First-principles data

We ran PBE+D3(BJ) on BaSnF4 (space group No. 129) (+1% uniaxial strain along [110]) and found that its static ε$_r$ is 37.0.
We ran PBEsol+D4 on rock salt calcium oxide (space group Fm$\bar{3}$m, #225) ((001) plane strained biaxially by +1%) and found that its static ε$_r$ is 16.2. Experiment gives unstrained CaO (Fm-3m) a static permittivity of 11.8 (283 K, dielectric measurement at 2 MHz).
When VCoSi (space group F-43m) is calculated with PBEsol (remark: doubtful), the static ε$_r$ is 42.4.
When Sn2S3Se (space group Cm) (+1.5% biaxial strain in the (100) plane) is calculated with PBE+D3(BJ) (remark: doubtful), the static ε$_r$ is 17.8.
We ran PBE on LaAlO$_3$ (lanthanum aluminate) (space group P3m1, #156) and found that its static ε$_r$ is 20.9. When LaAlO3 (phase not stated) is measured, the static permittivity is 23 (ceramic, at microwave frequency).
We ran PBE+D3(BJ) on MoS$_4$W (space group P$\bar{6}$m2, #187) (-2% [1$\bar{1}$00] uniaxial strain) and found that its static ε$_r$ is 12.2.
We ran PBE on tetragonal strontium hafnate and found that its static ε$_r$ is 38.9. Experiment gives SrHfO3 (Pnma) a static permittivity of 31 (ceramic, at 1 MHz).
When InN$_3$Sc$_2$ (space group P$\bar{3}$m1, #164) is calculated with PBEsol, the static ε$_r$ is 44.8.